DFT results

## VTaC$_2$, slab model of the (11-20) surface, ≈9-Å-thick layer, film plane {110} in the underlying cubic frame
WC results
density of states within about 0.2 eV of the Fermi level: 0.456 states/eV per atom

## alpha-cristobalite GeO$_2$ in P4$_1$2$_1$2, (001) face, 9.0 Å thick film
rSCAN results
calculated band gap: 2.73 eV
measured: bulk GeO2 (rutile, P42/mnm): band gap = 4.6 eV

## orthorhombic PtSi in Pnma, Al substituting for Si, 25% Al
DFT (r2SCAN) results
density of states within about 0.4 eV of the Fermi level: 0.192 states/eV per atom

## MgZnSSe in P3m1, neutral selenium vacancy defect (next to 1 Mg and 3 Zn), 48-atom supercell, referenced to the pure elements
PET-MAD-S 1.6 (machine-learned potential) results
formation energy: 4.24 eV

## LaIrGe$_3$ in I4mm, (100) face, 8.8 Å thick film
DFT (r2SCAN) results
mean distance to the nearest neighbour: 2.584 Å
distance between the film's outermost nuclei: 7.023 Å
shortest distance between two atoms: 2.383 Å

## BiSbSe3, sheet, under +1.5% of biaxial strain in its plane
RPBE results
remark: doubtful
ionization potential: 5.68 eV

## TaTiO$_4$ in Cmmm
DFT (PBE) results
net magnetic moment: 0.12 μB per atom

## half-Heusler ScNiSb, (110) face, 8.5 Å thick film
DFT (r2SCAN) results
electron affinity: 3.69 eV

## stishovite (SiO2) in P42/mnm, (100) surface, 18.9 Å film
non-SCC DFTB (tight binding) results
surface energy: 0.88 J/m²
measured: SiO2 (amorphous): mean surface energy = 0.259 J/m² (296 K, heat of solution)

## Ga$_3$AlPAs$_3$ in Cm, (010) face, 4.0 Å thick film
DFT (PBEsol) results
surface energy: 0.61 J/m²

## Au in Fm-3m, neutral interstitial carbon, 27-atom supercell, referenced to the pure elements
DFT (PBEsol) results
remark: doubtful
formation energy: 4.24 eV

## GeSi4 in Imma, neutral Si vacancy (site 2 of 4), 30-atom cell
DFT (r2SCAN) results
mean outward shift of the defect site's first shell of neighbours: -0.119 Å
largest shift of a host atom: 0.184 Å

## ordered Ba$_{0.5}$Sr$_{0.5}$O in P4/mmm, (110) face, 10.9 Å thick film
DFT (PBE) results
mean distance to the nearest neighbour: 2.562 Å
distance between the film's outermost nuclei: 8.342 Å
shortest distance between two atoms: 2.439 Å

## ordered InP$_{0.5}$Sb$_{0.5}$ in P3m1, neutral indium vacancy defect (next to 3 P and 1 Sb), 36-atom supercell, referenced to the pure elements
DFT (PBE) results
formation energy: 2.53 eV

## zinc-blende CdSe in F-43m, (110) surface, 8.7 Å film
HSE06@PBE results
electron affinity: 4.18 eV
measured: CdSe (hexagonal, P63mc): electron affinity = 4.95 eV

## WSSe in Cm, 2D form, 1 monolayer
PBE+D3(BJ) results
mean distance to the nearest neighbour: 2.450 Å
height between the outermost atoms: 3.408 Å
lattice constant a: 3.220 Å
lattice constant b: 5.569 Å

## Ge$_2$Sb$_2$S$_5$ in P-3m1, 2D form, 1 monolayer
DFT-LDA results
ionization potential: 5.60 eV

## Ga$_2$AlAs$_2$Sb in P3m1, iron replacing gallium (next to 1 As and 3 Sb), 1 of 8 replaced
HSEsol results
calculated gap between filled and empty levels: 0.000 eV

## ordered Sn$_{0.5}$Ge$_{0.3}$Si$_{0.2}$ in Cm, aluminum replacing germanium (next to 2 Si and 2 Sn), Al doping level: 16.7%
PW91 results
density of states within about 0.4 eV of the Fermi level: 0.163 states/eV per atom

## MgHf$_2$O$_5$ in Cmcm
MACE-MPA-0 (machine-learned potential) results
remark: without LO-TO splitting
highest zone-center phonon frequency: 682 cm⁻¹

## Cu$_2$Sb in P4/nmm, tin replacing antimony, 1 of 8 replaced
PET-OMat-S (machine-learned potential) results
substitution energy: -0.03 eV

## anatase-type SnO$_2$, (001) face, 20.8 Å thick film
LAK results
ionization potential: 6.67 eV
measured: SnO2 (rutile, P42/mnm): ionisation energy = 8.5 eV

## CoCu in P-6m2, (11-20) surface, 7.4 Å film
PW91 results
net magnetic moment: 0.81 μB per atom

## HfZrGe2O8 in I-4, neutral Ge vacancy (site 2 of 2), 24-atom cell
DFT (PBE) results
net spin moment of the cell: 4 μB